Computed values

SbInF6 (space group R-3), -2.25% biaxial strain in the (0001) plane by sX-LDA → calculated min. direct gap 4.686 eV
rhombohedral Ga$_2$SeS (space group R3m), under biaxial strain of +2% in the (0001) plane, other dimensions fixed by r2SCAN+D4 → electron effective mass m* 0.18 mₑ
BaMgAg2Au3 (space group C2) by HSE06 → heat of formation -0.41 eV per atom
trigonal BiGaTeO$_6$ (space group P312) by HSE06 → heat of formation -1.40 eV per atom
hexagonal intermetallic Mg$_6$ZnGa$_2$ (space group P$\bar{6}$2m) by HSE06 → volume 19.9 A^3/atom
monoclinic sodium gold cobalt oxide Na$_2$AuCoO$_4$ (space group Pm), +2% isotropic strain within the (100) plane by HSE06 → net magnetic moment μ 0.00 Bohr magnetons per atom
TaMnNi6 (space group P4/mmm) by rVV10 → heat of formation -0.23 eV per atom
Y2RuZnC (space group P4/mmm), +2% biaxial strain in the (100) plane by optPBE-vdW → density of states within about 0.2 eV of the Fermi energy 0.345 states/eV per atom, strain energy E$_s$ 14.27 meV/atom, average in-plane stress (tensile positive) 5.720 GPa
CrB-type YCo by MACE-MPA-0 (machine-learned potential) → heat of formation -0.20 eV per atom
tetragonal calcium iridium aluminum silicide CaIrAl$_4$Si$_2$ (space group P4/mmm), under +3.6% shear between [100] and [001] by HSE06 → calculated energy gap 0.00 eV
cubic SrSnO$_3$, -1.5% isotropic strain within the (111) plane by rigid-ion Morse (force field) → volume 13.2 A^3/atom [lab value: unstrained SrSnO3 (Pnma): volume 13.13 Å³/atom (diffraction)]
tetragonal Na$_2$CdSiSe$_4$ (space group I$\bar{4}$2m) by PET-MAD-S 1.6 (machine-learned potential) → Hill-averaged shear modulus G$_H$ 5.73 GPa, Hill-averaged Young's modulus 16.27 GPa, elastic stiffness constant C$_{11}$ 42.30 GPa, elastic stiffness constant C$_{12}$ 34.36 GPa, elastic stiffness constant C$_{13}$ 23.72 GPa, elastic stiffness constant C$_{33}$ 52.01 GPa